Computed values

The (110) surface of Rh2NiSn (Fm-3m) (8.6 Å film) was studied in optPBE-vdW, where its density of states within about 0.2 eV of the Fermi energy equals 1.236 states/eV per atom, its spin polarization near EF equals -57.60 % and its highest spin moment of any atom equals 0.691 Bohr magnetons.
Within PET-OMat-S (machine-learned potential), La6In2N (Fm-3m) is found to have a longitudinal acoustic velocity (polycrystalline average) of 3.156 km/s, a S-wave velocity of the polycrystalline material of 1.719 km/s and a Debye characteristic temperature from elastic data of 183.1 K.
Within HSE06 hybrid DFT, a (001)-oriented surface of Co2Ni (I4_1/amd) (5.2 Å slab) is found to have a computed VBM–CBM gap of 0.00 eV.
Within SOGGA11, Zn2SnAs3 (Cc) is found to have a density of states within about 0.4 eV of the Fermi energy of 0.382 states/eV per atom.
Within TM, a neutral Ti vacancy (next to 2 Au, 4 Nb and 2 Ti) in Ti5Nb2Au (I4/mmm) (32-atom cell, from the pure elements) (remark: doubtful: it includes the strain energy of another functional's geometry) is found to have a defect formation energy of 2.19 eV.
C15 NbCr2 was studied in r2SCAN meta-GGA, where its lattice parameter along the a axis equals 6.913 angstrom. In the lab, it shows a = 6.991 Å (polycrystal, powder X-ray diffraction).
Within HSE06 hybrid DFT, a (010)-oriented surface of Sc2AgGa2 (C2/m) (4.2 Å slab) is found to have a computed VBM–CBM gap of 0.00 eV.
A 2D sheet of Hf2TaSe6 (C2/m) (2-layer) was studied in rVV10, where its cleavage energy Ecl equals 0.40 J/m^2.
LaIrCoO6 (P312) was studied in CHGNet 0.3.0 (machine-learned potential), where its min. optical phonon freq. at Γ (imag. as negative) equals 59.07 cm⁻¹.
A Zn dopant on a Cd site in CdCN2 (R-3m) (1/8 substitution) was studied in SevenNet-l3i5 (machine-learned potential), where its energy of substitution equals -0.17 eV.
A neutral Ta-on-Al antisite in Ta3AlB8 (P6/mmm) (simulation box of 48 atoms) was studied in r2SCAN meta-GGA, where its density of states within about 0.4 eV of the Fermi energy equals 0.252 states/eV per atom.
Within DD-r2SCANH, a K dopant on a Sr site (4-fold site) in Sr2CuInO3S (P4/nmm) (1/8 substitution) (remark: doubtful) is found to have a net magnetic moment of the simulation cell (spin only) of 0.000 Bohr magnetons and a highest spin moment of any atom of 0.000 Bohr magnetons.
V4AuAlC2 (P-6m2) was studied in EV93, where its density of states within about 0.2 eV of the Fermi energy equals 0.506 states/eV per atom.
Within HSE06 hybrid DFT, a neutral Al-on-Ti antisite in TiPd4Al3 (R-3m) (supercell size: 32 atoms, reference: pure elements) (remark: doubtful: it includes the strain energy of another functional's geometry) is found to have a defect formation energy of -0.57 eV.
Within HSE06 hybrid DFT, the (100) surface of MgZn2Se3 (I-4m2) (10.1 Å film) is found to have a computed Eg (direct) of 3.009 eV.
Within AM05, Mg14InBi (P4/mmm) is found to have a density of states within about 0.4 eV of the Fermi energy of 0.418 states/eV per atom.